[HSE06 with spin-orbit coupling] SrP2 (P21/m): calculated E_gap = 0.00 eV; vs lab value: SrP2 (P21/c): band gap 1.3 eV (UV-vis spectroscopy)
[GW (G₀W₀@r2SCAN)] beta-Li3VO4: calculated E_gap = 7.00 eV; vs lab value: optical gap 3.87 eV (single crystal, UV-visible transmission edge)
[HSE06 hybrid DFT] SrCaPb (Pnma): calculated E_gap = 0.63 eV
[DD-RSH-CAM] Li2MgH4 (Cmmm): calculated E_gap = 6.53 eV